tetragonal O₆Pb₂SnZr in P4/mmm
functional: WC
cell volume per atom: 14.0 Å³ per atom

wurtzite CdS in P63mc, +0.75% biaxial strain in the (0001) plane
functional: DFT (PBE)
cell volume per atom: 26.4 Å³ per atom
experiment: unstrained CdS (P63mc): volume = 25.12 Å³/atom (diffraction)

hexagonal CO₂ in P6₂22
functional: DFT (PBEsol)
cell volume per atom: 8.1 Å³ per atom
experiment: CO2 (Pa-3): volume = 14.82 Å³/atom (150 K, diffraction)

monoclinic ordered W₀.₂₅Mo₀.₇₅ in P2/m, +1.5% [100] uniaxial strain
functional: rVV10
cell volume per atom: 16.3 Å³ per atom

Te2MoO9 in P-3m1
functional: DFT (PBE)
cell volume per atom: 13.8 Å³ per atom

monoclinic FeNiRu₂ in C2/m, +2.4% (001) biaxial strain
functional: MACE-MPA-0 (machine-learned potential)
cell volume per atom: 13.2 Å³ per atom

rhombohedral ordered CdS₀.₅Te₀.₅ in R3m
functional: Stillinger-Weber (force field)
cell volume per atom: 29.1 Å³ per atom

trigonal Al₂Au₃Cu₂Pd₂ in P3m1
functional: EAM (force field)
cell volume per atom: 15.6 Å³ per atom